Formula & Symmetry & Method & Average volume per atom [Å³ per atom] & measured \\
\hline
Li₆Sr₅ & Cmmm & r2SCAN meta-GGA & 38.5 & - \\
Bi₃AsTe₆ & R3m & r²SCAN+D4 & 33.5 & - \\
CdIn2GeN4 & I-42m & r2SCAN meta-GGA & 14.3 & - \\
Cu₂InAlSe₃S & P1 & r2SCAN meta-GGA & 22.1 & - \\
ditantalum silicide (Ta₂Si) & Pnma & r²SCAN+rVV10 & 16.1 & - \\
Ta₂Ge & I4/mcm & r²SCAN+rVV10 & 16.6 & - \\
Mn₃Cr(PO₄)₄ & P1 & r²SCAN+U & 11.2 & - \\
Ti₄AgC₃ & P6₃/mmc & r2SCAN meta-GGA & 12.2 & - \\
Mg₆Se₅S & C2/m & r2SCAN meta-GGA & 19.9 & - \\
Pd₄Sn & I4/m & r2SCAN meta-GGA & 15.8 & - \\
Zn₂GeSe₄ & I-42m & r²SCAN+rVV10 & 24.0 & - \\
galena (lead(II) sulfide) & - & r2SCAN meta-GGA & 26.6 & volume = 25.91 Å³/atom (150 K, diffraction) \\
InCrF₆ & R-3 & r²SCAN+U & 13.1 & - \\
AgInSnS4 & Imma & r2SCAN meta-GGA & 22.6 & - \\
Cu6MnNbSe8 & F-43m & r2SCAN meta-GGA & 22.4 & - \\
SrNi₂Al₉ & P6/mmm & r2SCAN meta-GGA & 17.5 & - \\
3R-LiTiS2 & R-3m & r²SCAN+rVV10 & 16.0 & LiTiS2 (P-3m1): volume = 16.03 Å³/atom (diffraction) \\
La₄As₂O₉ & P1 & r²SCANh & 19.9 & - \\
Ca₃Zr₂O₇ & Cmcm & r2SCAN meta-GGA & 13.7 & - \\
Li₂HfN₂ & P-3m1 & r2SCAN meta-GGA & 9.9 & - \\
Ca2VCl6 & C2/m & r²SCAN+U+rVV10 & 25.4 & - \\
GeAsN₃ & P2₁ & HSE06 hybrid DFT & 13.3 & - \\
LuInO₃ & R-3 & r2SCAN meta-GGA & 13.2 & - \\
Sr2ZnAl & Amm2 & r²SCAN+rVV10 & 32.0 & - \\
Mg3Pd4Bi & Im-3m & r2SCAN meta-GGA & 17.0 & - \\
Tl2Se3 & C2/c & optB86b-vdW & 27.6 & - \\
Sr₃La(CN₂)₂F₅ & Cm & HSE06+D3 & 14.0 & - \\
holmium oxysulfide (Ho₂O₂S) & P-3m1 & r2SCAN meta-GGA & 16.1 & - \\
Mo12NiSi3 & Pmmm & r²SCAN+rVV10 & 14.4 & - \\
Na₅VO₅ & Pbcm & r2SCAN meta-GGA & 13.7 & - \\
BaSr2AlO4F & I4/mcm & r2SCAN meta-GGA & 14.8 & - \\
antiperovskite Ba3SnO & Pm-3m & r2SCAN meta-GGA & 32.7 & volume = 32.34 Å³/atom (diffraction) \\